Computed values

| formula | space group | case | experiment | theory | remark | result |
|---|---|---|---|---|---|---|
| CeB6 (cerium hexaboride) | Pm-3m | (111) face | - | r2SCAN meta-GGA | - | surface energy 1.62 J/m2 |
| Cu2MoBr6 | C2/m | (111) face | - | r²SCAN+rVV10 | - | surface energy 0.21 J/m2 |
| Mg3PON3 | Pmn2_1 | - | - | r²SCAN+rVV10 | - | formation energy -1.57 eV/atom |
| Y2NiSi | P2_1/m | - | - | r2SCAN meta-GGA | - | calculated band gap 0.00 eV |
| Ti4Hg2N | Fd-3m | - | - | GGA-PBEsol | - | calculated band gap 0.00 eV |
| NbSbO4 | P-1 | - | NbSbO4 (Pna21): band gap 3.1 eV (powder, diffuse reflectance) | G0W0 with the Bethe-Salpeter equation (from r²SCAN) | - | calculated optical gap by G0W0 and the Bethe-Salpeter equation 3.63 eV; energy of the lowest direct exciton by G0W0 and the Bethe-Salpeter equation 3.67 eV; calculated binding energy of the exciton that the optical gap counts 0.37 eV |
| CeCoGa | C2/m | - | - | GGA-PBEsol | - | shear modulus 48 GPa; Young's modulus 123 GPa |
| ytterbium iron garnet (Yb3Fe5O12) | - | - | - | r2SCAN meta-GGA | - | volume 11.5 Å³/atom |
| RbK2BiSe3 | P2_13 | - | - | HSE06 hybrid DFT | - | calculated band gap 2.99 eV |
| La2Ni4GaSi3 | P4mm | no spin | - | r2SCAN meta-GGA | - | volume 16.6 Å³/atom |
| Hf3TaN2 | P6_3/mmc | - | - | r2SCAN meta-GGA | - | volume 14.7 Å³/atom |
| K2CuCl5 | I4mm | (101) face | - | r²SCAN+rVV10 | may be polar | surface energy 0.20 J/m2 |
| W2Ni3Pt4 | C2/m | - | - | r2SCAN meta-GGA | - | bulk modulus 286 GPa |
| MgPt7 | Fm-3m | dilute Cu solute | - | r2SCAN meta-GGA | - | heat of solution of Cu -0.77 eV; heat of solution of Cu at saturation -0.11 eV; change of volume by one atom of Cu -2.9 Å³; excess of the heat at saturation over that from the element 0.66 eV |
| Cu2MgIn2S5 | C222_1 | - | - | DD-r²SCANH with spin-orbit coupling | - | excess of the least direct gap over the band gap by DD-r2SCANH 0.00 eV |
| Ba2ZnAs2 | Ibam | neutral zinc-site vacancy, zinc chemical potential at its upper limit | - | r2SCAN meta-GGA | - | formation energy 1.53 eV |